AgGaGeS4 (#82) by r2SCAN → peak center of the strongest Raman line 291 cm⁻¹, integrated intensity of the strongest Raman line as a percentage of the total 47, absolute Raman scattering efficiency of the strongest line 1800 ×10⁻⁹ per cm per sr, differential Raman cross section per unit volume summed over all lines 3900 ×10⁻⁹ per cm per sr, average ion-clamped dielectric constant 5.75
VFe4AlSi2 (#166) by r2SCAN → peak center of the strongest Raman line 385 cm⁻¹, integrated intensity of the strongest Raman line as a percentage of the total 54, absolute Raman scattering efficiency of the strongest line 8900 ×10⁻⁹ per cm per sr, differential Raman cross section per unit volume summed over all lines 16000 ×10⁻⁹ per cm per sr, average ion-clamped dielectric constant 29.33
BaCa2In6O12 (#174) by r2SCAN → peak center of the strongest Raman line 531 cm⁻¹, integrated intensity of the strongest Raman line as a percentage of the total 21, absolute Raman scattering efficiency of the strongest line 44 ×10⁻⁹ per cm per sr, differential Raman cross section per unit volume summed over all lines 210 ×10⁻⁹ per cm per sr, average ion-clamped dielectric constant 4.23
CaHPO3·H2O (P21/c) by r2SCAN+rVV10 and r2SCAN → peak center of the strongest Raman line 2495 cm⁻¹, integrated intensity of the strongest Raman line as a percentage of the total 19, absolute Raman scattering efficiency of the strongest line 58 ×10⁻⁹ per cm per sr, differential Raman cross section per unit volume summed over all lines 300 ×10⁻⁹ per cm per sr, average ion-clamped dielectric constant 2.57
ordered ZnTe0.125Se0.875 (#216) by r2SCAN → peak center of the strongest Raman line 174 cm⁻¹, integrated intensity of the strongest Raman line as a percentage of the total 26, absolute Raman scattering efficiency of the strongest line 24 ×10⁻⁹ per cm per sr, differential Raman cross section per unit volume summed over all lines 93 ×10⁻⁹ per cm per sr, average ion-clamped dielectric constant 6.63
Cu2AuPS4 (#121) by r2SCAN → peak center of the strongest Raman line 368 cm⁻¹, integrated intensity of the strongest Raman line as a percentage of the total 48, absolute Raman scattering efficiency of the strongest line 24000 ×10⁻⁹ per cm per sr, differential Raman cross section per unit volume summed over all lines 49000 ×10⁻⁹ per cm per sr, average ion-clamped dielectric constant 9.71
Sr4GeTe5 (I4) by r2SCAN+rVV10 and r2SCAN → peak center of the strongest Raman line 157 cm⁻¹, integrated intensity of the strongest Raman line as a percentage of the total 52, absolute Raman scattering efficiency of the strongest line 2300 ×10⁻⁹ per cm per sr, differential Raman cross section per unit volume summed over all lines 4300 ×10⁻⁹ per cm per sr, average ion-clamped dielectric constant 6.74
MgInAlSe4 (I-4) by r2SCAN+rVV10 and r2SCAN → peak center of the strongest Raman line 128 cm⁻¹, integrated intensity of the strongest Raman line as a percentage of the total 41, absolute Raman scattering efficiency of the strongest line 1400 ×10⁻⁹ per cm per sr, differential Raman cross section per unit volume summed over all lines 3500 ×10⁻⁹ per cm per sr, average ion-clamped dielectric constant 5.40
γ-TeO2 by r2SCAN → peak center of the strongest Raman line 672 cm⁻¹, integrated intensity of the strongest Raman line as a percentage of the total 28, absolute Raman scattering efficiency of the strongest line 770 ×10⁻⁹ per cm per sr, differential Raman cross section per unit volume summed over all lines 2700 ×10⁻⁹ per cm per sr, average ion-clamped dielectric constant 4.56 [measured: TeO2 (alpha, tetragonal paratellurite, P41212): electronic permittivity 5.38 (single crystal, along c, 300 K, FT-IR reflectance)]
Cu2B2Se3S (C2) by r2SCAN → peak center of the strongest Raman line 330 cm⁻¹, integrated intensity of the strongest Raman line as a percentage of the total 14, absolute Raman scattering efficiency of the strongest line 560 ×10⁻⁹ per cm per sr, differential Raman cross section per unit volume summed over all lines 3900 ×10⁻⁹ per cm per sr, average ion-clamped dielectric constant 8.61
KIO3 (#146) by r2SCAN → peak center of the strongest Raman line 751 cm⁻¹, integrated intensity of the strongest Raman line as a percentage of the total 33, absolute Raman scattering efficiency of the strongest line 1000 ×10⁻⁹ per cm per sr, differential Raman cross section per unit volume summed over all lines 3100 ×10⁻⁹ per cm per sr, average ion-clamped dielectric constant 3.26
tetragonal CsAgCl2 by r2SCAN+rVV10 and r2SCAN → peak center of the strongest Raman line 76 cm⁻¹, integrated intensity of the strongest Raman line as a percentage of the total 52, absolute Raman scattering efficiency of the strongest line 170 ×10⁻⁹ per cm per sr, differential Raman cross section per unit volume summed over all lines 320 ×10⁻⁹ per cm per sr, average ion-clamped dielectric constant 3.05